r²SCAN+rVV10 predicts that Zn2As2O7 (C2/m) has a calculated band gap of 2.80 eV. HSE06 predicts that LiTl3F6 (Fm-3m) has a calculated band gap of 4.52 eV. GW (G0W0 from r²SCAN) gives BBO (BaB2O4) (#19) (start: r²SCAN) a calculated band gap of 8.11 eV. When BaB2O4 (R3c) is measured, the band gap is 6.2 eV (direct). r²SCAN gives TlYI4 (P21/c) a calculated band gap of 2.94 eV. HSE06 predicts that K2TlBi (#225) has a calculated band gap of 0.75 eV. HSE06 predicts that Be2AlCN (#160) has a calculated band gap of 2.09 eV. HSE06 predicts that Ra3BiO3Br3 (#11) has a calculated band gap of 4.69 eV. HSE06 gives CsTlFe2Se4 (#8) a calculated band gap of 1.97 eV. r²SCAN gives Te4O11F2 (#5) a calculated band gap of 1.51 eV. HSE06 with spin-orbit coupling predicts that LiScCuGa (F-43m) has a calculated band gap of 0.20 eV. HSEsol gives Bi2InSe4I (#12) a calculated band gap of 1.71 eV. DD-r²SCANH with spin-orbit coupling predicts that Na4Cu6O5 (#190) has a calculated band gap of 2.50 eV. HSE06 gives KAg3Se2 (#12) a calculated band gap of 1.00 eV. HSE06 predicts that PbCdO3 (#148) has a calculated band gap of 1.17 eV. HSE06 gives LiCuTe (#129) a calculated band gap of 2.04 eV. r²SCAN predicts that FeTe (I-4m2) has a calculated band gap of 0.58 eV. HSE06 predicts that potassium tetrafluoropalladate(II) (K2PdF4) (#139) has a calculated band gap of 4.48 eV. r²SCAN+rVV10 gives Ba(OH)2·2H2O (#8) a calculated band gap of 5.12 eV. r²SCAN predicts that MnGaN2 (#122) has a calculated band gap of 0.00 eV. HSE06 gives hexagonal diamond (carbon) a calculated band gap of 4.35 eV. Measurements on C (diamond, Fd-3m) find a band gap of 5.47 eV. HSE06 predicts that LiTl(CO3)2 (#148) has a calculated band gap of 3.44 eV. HSE06 with spin-orbit coupling predicts that TlSe-type thallium indium disulfide has a calculated band gap of 1.27 eV. Experiment gives TlInS2 (layered, C2/c) a band gap of 2.28 eV (fundamental absorption edge). r²SCANh gives Pb2(SeO3)(SeO4) (#11) a calculated band gap of 4.33 eV. When Pb2(SeO3)(SeO4) (orthorhombic) is measured, the band gap is 3.49 eV (single crystal). r²SCAN predicts that beryllium telluride (BeTe) (#129) has a calculated band gap of 2.31 eV. As measured, BeTe (F-43m) has a band gap of 2.8 eV. r²SCANh predicts that NiAs-type barium oxide has a calculated band gap of 3.65 eV. When BaO (rocksalt, Fm-3m) is measured, the band gap is 4.0 eV. HSE06 predicts that RbBeVO4 (#216) has a calculated band gap of 4.91 eV. HSE06 gives spinel cadmium aluminate a calculated band gap of 4.48 eV. r²SCAN+U gives Ba3MnRu2O9 (#166) a calculated band gap of 0.00 eV. HSE06 predicts that Ba2Cu4Th3S10 (#42) has a calculated band gap of 1.63 eV. HSE06 gives CsSrHgSb (#216) a calculated band gap of 1.25 eV. HSE06 predicts that BaTa2N4 (#63) has a calculated band gap of 1.15 eV. HSE06 with spin-orbit coupling gives half-Heusler ScNiSb a calculated band gap of 0.35 eV. As measured, it has a band gap of 0.38 eV (Arrhenius fit of resistivity).